[HSE06+D3] calcite-type MgCO3: volume = 9.1 Å^3/atom; vs lab value: volume = 9.31 Å³/atom (297 K, diffraction)
[r²SCAN0] fergusonite LaNbO4 in C2/c: volume = 13.8 Å^3/atom; vs lab value: volume = 13.95 Å³/atom (diffraction)